With r2SCAN+rVV10, we obtain for LaIr₃B₂ [P6/mmm] a volume of 14 Å³ per atom. When LaIr3B2 (P6/mmm) is measured, the volume is 13.82 Å³/atom (diffraction). With r2SCAN+rVV10, we obtain for BaLa₂C₆ [Fmmm] a volume of 19 Å³ per atom. Calculations on NbTe₂I₂ [P-1] with HSE06+D3 yield a volume of 31 Å³ per atom. With GGA-PBE, we obtain for Nb₂CN [R-3m] a volume of 11 Å³ per atom. Calculations on thorium tritelluride [P2₁/m] with rev-vdW-DF2 yield a volume of 35 Å³ per atom. With r2SCAN meta-GGA, we obtain for lithium hexafluorohafnate [P-31m] a volume of 11 Å³ per atom. As measured, Li2HfF6 (P-31m) has a volume of 11.06 Å³/atom (293 K, diffraction). Calculations on La₂SeS₂ [Pnma] with r2SCAN meta-GGA yield a volume of 26 Å³ per atom. With r2SCAN+rVV10, we obtain for BaAgSb [P6₃/mmc] a volume of 31 Å³ per atom. In the lab, it shows a volume of 30.99 Å³/atom (diffraction). Calculations on NiCu₃Al₇ [R3m] with r2SCAN meta-GGA yield a volume of 15 Å³ per atom. Calculations on Rb2Zn3O4 [C2/c] with r2SCAN meta-GGA yield a volume of 15 Å³ per atom. Calculations on Sr₂Pd₂In [C2/c] with r2SCAN meta-GGA yield a volume of 26 Å³ per atom. As measured, Sr2Pd2In (C2/c) has a volume of 25.54 Å³/atom (diffraction). With r2SCAN meta-GGA, we obtain for ThGeTe [P4/nmm] a volume of 28 Å³ per atom. Calculations on LiAuSb [F-43m] with r2SCAN meta-GGA yield a volume of 21 Å³ per atom. Calculations on NpAsS [P2₁/m] with r2SCAN meta-GGA yield a volume of 22 Å³ per atom. Calculations on AuInCl₆ [C2] with r2SCAN+rVV10 yield a volume of 26 Å³ per atom. Calculations on CsSbO₃ [R-3] with rev-vdW-DF2 yield a volume of 19 Å³ per atom. With r2SCAN+rVV10, we obtain for Ag3AsS3 [R3c] a volume of 21 Å³ per atom. Experiment gives it a volume of 20.85 Å³/atom (63 K, diffraction). Calculations on thorium oxide telluride [P4/nmm] with r2SCAN meta-GGA yield a volume of 24 Å³ per atom. In the lab, it shows a volume of 21.47 Å³/atom (diffraction). Calculations on Cs₂Pt₃Pb₅ [P6/mmm] with r2SCAN meta-GGA yield a volume of 43 Å³ per atom. With r2SCAN+rVV10, we obtain for iridium(III) fluoride [R-3c] a volume of 12 Å³ per atom. As measured, IrF3 (R-3c) has a volume of 12.13 Å³/atom (diffraction). Calculations on AcRh [Fm-3m] with r2SCAN+rVV10 yield a volume of 26 Å³ per atom. With r2SCAN+rVV10, we obtain for monazite-type lanthanum orthoarsenate [P2₁/c] a volume of 14 Å³ per atom. Calculations on RbI₅ [Cc] (spin-unpolarized) with r2SCAN+rVV10 yield a volume of 46 Å³ per atom. Calculations on NiRhBi6 [C2/m] with r2SCAN meta-GGA yield a volume of 28 Å³ per atom. With r2SCAN meta-GGA, we obtain for Pd₅Ga₃ [Pbam] a volume of 15 Å³ per atom. Experimentally, Pd5Ga3 (Pbam) has a volume of 14.35 Å³/atom (diffraction). Calculations on ScCu₄Sn [F-43m] with r2SCAN meta-GGA yield a volume of 14 Å³ per atom. With r2SCAN meta-GGA, we obtain for BST 50/50 [Fm-3m] a volume of 12 Å³ per atom. Calculations on MgCu3ZnIn [R3m] with r2SCAN meta-GGA yield a volume of 15 Å³ per atom. With r2SCAN+rVV10, we obtain for hexagonal tripotassium antimonide a volume of 42 Å³ per atom. Experiment gives it a volume of 42.02 Å³/atom (diffraction). With DFT-LDA, we obtain for Zr₂CoAu₂ [I4/mmm] a volume of 17 Å³ per atom. With r2SCAN+rVV10, we obtain for Cs₃Ir₂Br₉ [P-3m1] a volume of 31 Å³ per atom. With r2SCAN+rVV10, we obtain for Tl₂Sb₄O₉ [P3] a volume of 18 Å³ per atom.